First-principles data

neodymium cuprate (space group Cmce, #64)
functional: r2SCAN
remark: 4f moments left out
largest site-resolved magnetic moment: 0.51 μ_B
μ_0M_s: 0.00 T
lowest energy among non-FM spin configurations, referenced to FM: -101 meV per magnetic atom
measured: Nd2CuO4 (I4/mmm): ordered moment 1.3 μB (for Nd, roughly, at 0.4 K, by neutron scattering, on a single crystal)

manganese uranate (space group Imma, #74)
functional: r²SCAN+rVV10
largest site-resolved magnetic moment: 3.90 μ_B
μ_0M_s: 0.78 T
modulus of the electron spin polarization P(E$_F$): 100 %
lowest energy among non-FM spin configurations, referenced to FM: 10 meV per magnetic atom

KTcO(PO4) (space group C2/c)
functional: HSE06
magnetization M: 0.00 μB per atom

alabandite (manganese sulfide)
functional: r2SCAN
ρ$_{calc}$: 4.18 g/cm³
decomposition energy (negative if stable): 45 meV/atom
E$_{coh}$: 4.17 eV/atom
measured: density 4 g/cm³, cohesive energy 4.01 eV per atom (heats of formation)